DFT results

We ran r2SCAN meta-GGA on Ni<sub>6</sub>InSb in P-6m2 and found that its formation energy per atom is -0.09 eV/atom. When Rb<sub>2</sub>KTcO<sub>4</sub> in I-4 (under 10 GPa pressure) is calculated with r2SCAN meta-GGA (remark: without LO-TO splitting), the highest optical phonon frequency at Γ is 845 1/cm. We ran HSE06 hybrid DFT on La<sub>4</sub>Ni<sub>2</sub>Zn<sub>2</sub>BC in I4/mmm and found that its density of electronic states g(E) within roughly 0.4 eV on either side of the Fermi level is 0.591 states/eV per atom and its highest phonon frequency at q = 0 for the cell used in the calculation is 731.1 1/cm. When KBaSF in P4/nmm is calculated with r2SCAN+D4, the effective mass of electrons is 0.89 mₑ. When MnGaSi in I4/mmm (-2% equibiaxial strain in (001)) is calculated with HSE06 hybrid DFT, the calculated E<sub>g</sub> is 0.00 eV. When HgCu2SiS2Se2 in Fmm2 is calculated with DFT (PBEsol), the bulk modulus K is 75 GPa. We ran SCAN+rVV10 on TaW<sub>7</sub> in P4/mmm (remark: doubtful) and found that its density of electronic states g(E) within roughly 0.2 eV on either side of the Fermi level is 0.342 states/eV per atom. When cadmium tin arsenide (CdSnAs<sub>2</sub>) in P-4m2 is calculated with r2SCAN meta-GGA (remark: without LO-TO splitting), the highest optical phonon frequency at Γ is 225 1/cm. We ran HSE06 hybrid DFT on Na<sub>2</sub>SrSiO<sub>4</sub> in I-42m and found that its formation energy per atom is -2.55 eV/atom. We ran DFT (PBEsol) on RbLiBr<sub>2</sub> in Immm and found that its effective mass of electrons is 0.36 mₑ. When dititanium carbide (Ti<sub>2</sub>C) in P-3m1 is calculated with r2SCAN meta-GGA, the density of electronic states g(E) within roughly 0.4 eV on either side of the Fermi level is 0.782 states/eV per atom. When CrCdGaF6 in P312 is calculated with DFT (PBEsol), the Hill shear modulus is 10.13 GPa, the Young's modulus (Voigt–Reuss–Hill average) is 27.76 GPa, the elastic tensor component C<sub>11</sub> is 77.75 GPa, the elastic tensor component C<sub>12</sub> is 56.89 GPa, the elastic tensor component C<sub>13</sub> is 24.55 GPa and the elastic tensor component C<sub>33</sub> is 27.54 GPa. When PdIn<sub>2</sub>SnBi in P3m1 is calculated with SG4, the formation energy per atom is -0.14 eV/atom. We ran SCAN0 on InGaN<sub>2</sub> in P-4m2 (+2% equibiaxial strain in (100)) and found that its calculated E<sub>g</sub> is 1.95 eV. In the lab, In0.5Ga0.5N (alloy, wurtzite, P63mc) shows a band gap of 1.75 eV (film, 295 K, optical absorption). When TiSi<sub>2</sub>C<sub>3</sub> in P3m1 is calculated with LAK (remark: doubtful), the hole effective mass (harmonic mean over directions) is 0.814 mₑ. We ran HSE06 hybrid DFT on TaZn3 in P4/mmm and found that its elastic tensor component C<sub>33</sub> is 136.2 GPa, its elastic tensor component C<sub>44</sub> is 103.2 GPa, its VRH Poisson's ratio is 0.266, its longitudinal sound velocity v<sub>l</sub> (polycrystalline) is 4.468 km/s, its transverse acoustic velocity v<sub>T</sub> in polycrystalline form is 2.522 km/s and its Debye temperature from elastic wave velocities is 337.2 K. When Sn<sub>8</sub>Si<sub>7</sub>C in R3m is calculated with DFT (PBEsol), the lowest q = 0 optical phonon frequency ν<sub>opt</sub> (minus sign if imaginary) is 25.39 1/cm. We ran r2SCAN+rVV10 on 1T-vanadium diselenide in P-3m1 and found that its total magnetic moment per atom is 0.35 μB per atom. We ran r2SCAN+rVV10 on WNi3Zn2 in P4/mmm and found that its formation energy per atom is -0.15 eV/atom. When CaHfGeO<sub>5</sub> in C2/c (+3% equibiaxial strain in (001)) is calculated with MACE-MPA-0 (machine-learned potential), the volume is 14.2 Å³/atom. When Co3Si in Pm-3m (-0.75% biaxial strain in the (111) plane) is calculated with MGGAC, the density of electronic states g(E) within roughly 0.2 eV on either side of the Fermi level is 1.275 states/eV per atom, the average band velocity magnitude at E<sub>F</sub> is 2.526 10⁵ m/s, the spin polarization ratio near the Fermi energy is -67.87 % and the highest spin magnetic moment among all atomic sites is 1.654 μB. When HfTiSi<sub>2</sub>O<sub>8</sub> in I-4m2 (at the lattice parameters of HfSnSi<sub>2</sub>O<sub>8</sub>) is calculated with HSE06 hybrid DFT, the calculated E<sub>g</sub> is 4.06 eV. When B1 gallium(III) nitride is calculated with HSE06 hybrid DFT (remark: without LO-TO splitting), the highest optical phonon frequency at Γ is 257 1/cm. In the lab, GaN (F-43m) shows a highest zone-centre phonon of 552 cm⁻¹. We ran r2SCAN meta-GGA on Au<sub>2</sub>GeSe<sub>3</sub> in Cc and found that its formation energy per atom is -0.13 eV/atom.